Computed values

| formula | space group | method | ΔEf [eV atom⁻¹] | observed |
|---|---|---|---|---|
| As2Se3 | C2 | r²SCAN+rVV10 | -0.12 | As2Se3 (P21/c): formation enthalpy -85.9 kJ/mol (at 298 K, by fluorine combustion calorimetry) |
| tetragonal Ga4 O12 Zr3 | P4/nbm | r2SCAN | -2.78 | - |